α-caesium lead iodide by r²SCAN => B_0 17 GPa; vs measured: CsPbI3 (Pnma): bulk modulus 14 GPa (powder, synchrotron XRD in a diamond anvil cell)
Pt3PbS4 (space group Pmmm, #47) by PET-OMAD-S (machine-learned potential) => Hill shear modulus 12.33 GPa, VRH Young's modulus 35.26 GPa
Ga2Zn2Au (space group Ccc2, #37), under biaxial strain of -0.5% in the (010) plane by PBE (remark: doubtful) => out-of-plane strain normal to (010) 0.562 %
Na3BrI2 (space group P4/mmm) by LDA => calculated minimum vertical band gap 2.364 eV
HfZrO4, sheet by PBEsol => VBM depth below vacuum 7.90 eV
AlBN2 (space group P3m1) by GW (G₀W₀@LDA) => calculated minimum vertical band gap 6.548 eV
Ag2MgGeS4 (space group Ama2) by PBEsol => average electron effective mass 0.16 mₑ
SnAl2BaO6 (space group P4/mmm, #123), P = 16 GPa by r2SCAN+rVV10 => calculated E_g 0.19 eV
MoTiS2Se2 (space group P3m1, #156), under biaxial strain of +1.5% in the (0001) plane by rVV10 => volume per atom 21.0 Å³/atom
Al4SbAs3 (space group P-43m, #215) by PBEsol => volume per atom 24.4 Å³/atom
InScY2N4 (space group I-4m2, #119), under biaxial strain of +1.5% in the (001) plane by HSE06 => calculated E_g 1.81 eV
W2SeTe3 (space group Pm), +1.5% uniaxial strain along [010] by rev-vdW-DF2 => density of states N(E) averaged over approximately E_F ± 0.4 eV 0.270 states/eV per atom, E(ε) − E(0) 1.906 meV per atom, uniaxial stress σ (positive in tension) 1.571 GPa
CoNi4Si10 (space group C2/m), -1.5% uniaxial strain along [010] by PBE => longest Si bond length in the first coordination shell 2.725 Å, strain averaged over the two transverse directions 0.481 %
Ti4TeS3 (space group P-6m2), +1.5% shear strain between [1-100] and [11-20] by r²SCAN => mean distance to the closest neighbouring atom 2.516 Å, shortest bond length from Ti to its first coordination sphere 2.469 Å, longest Ti bond length in the first coordination shell 2.777 Å
InGa2AlSb4 (space group Cm) by SevenNet-0 (machine-learned potential) => lowest optical-branch frequency at the BZ center (negative for an imaginary mode) 41.94 cm-1
GaScN2 (space group R-3m, #166) by r²SCAN => calculated minimum vertical band gap 1.677 eV